DFT results

Formula & Space group & System & Functional & Cell volume per atom [Å³/atom] & expt. \\
\hline
Ga$_2$SeS & Pmn2$_1$ & - & PBEsol & 21.1 & - \\
Zn$_2$Hg$_2$S$_3$Se & Pmm2 & -0.8% [100] uniaxial strain & Stillinger-Weber (force field) & 23.1 & - \\
Ni2Ge & P63/mmc & - & PBEsol & 11.4 & - \\
In$_2$PAs & Pmn2$_1$ & - & PBEsol & 26.8 & - \\
KLi$_2$BN$_2$ & I4/mmm & - & r2SCAN & 11.6 & - \\
AlBN$_2$ & R3m & - & SevenNet-l3i5 (machine-learned potential) & 8.4 & - \\
ZrTi$_3$Si$_3$Ge & Pm & - & LDA & 15.3 & - \\
LaCu2 & P6/mmm & - & PBE & 21.3 & volume 20.76 Å³/atom (diffraction) \\
ZnGeN2 & P3m1 & +2.25% biaxial strain in the (0001) plane & LAK & 12.5 & unstrained ZnGeN2 (Pna21): volume 11.40 Å³/atom (diffraction) \\
MgSnSeTe & P4/mmm & +0.75% [110] uniaxial strain & LDA & 25.9 & - \\
NiSi2 & Fm-3m & at 9 GPa & PW91 & 12.8 & NiSi2 (Fm-3m) at ambient pressure: volume 13.17 Å³/atom (diffraction) \\
orthorhombic Cu$_2$GeSe$_3$ & - & +0.5% equibiaxial strain in (001) & PBEsol & 21.2 & unstrained Cu2GeSe3 (Cc): volume 21.48 Å³/atom (293 K, diffraction) \\